DFT results

formula; symmetry; case; theory; volume [Å³ per atom]; experiment
AgBe2AlS4; No. 82; -; r²SCAN; 17.5; -
NiGe(BO3)2; No. 148; -; r2SCAN+U; 8.6; -
AcInO3; Pnma; -; HSE06; 14.6; -
Y2Co3Ga; No. 166; -; r²SCAN; 16.6; -
Li3Ti3Ta5Co8Si8; R3m; -; r²SCAN; 13.2; -
InNHCl; No. 31; -; HSE06+D3; 14.4; -
LiAg3PbTiO6; No. 5; -; r²SCAN; 13.5; -
monoclinic Sr2CaWO6; -; -; PBE0; 13.8; volume = 13.84 Å³/atom (293 K, diffraction)
KSc17Se25; P1; -; r²SCAN; 23.9; -
dolomite (calcium magnesium carbonate); -; -; r2SCAN+U; 10.6; volume = 10.67 Å³/atom (diffraction)
Bi2CdO4; No. 166; -; r2SCAN+rVV10; 17.8; Bi2CdO4 (I41/amd): volume = 17.49 Å³/atom (293 K, diffraction)
(NH4)3KSn4F12; No. 1; -; r²SCAN; 13.2; -
lithium perrhenate (LiReO4); No. 142; -; r²SCAN; 14.1; LiReO4 (P-1): volume = 14.47 Å³/atom (diffraction)
CuMg30BSe32; No. 215; -; HSEsol; 25.3; -
Re4Ru12Si16H; No. 146; no spin; r²SCAN; 12.9; -
Na2Y5Bi4Se2; No. 166; -; r2SCAN+rVV10; 31.2; -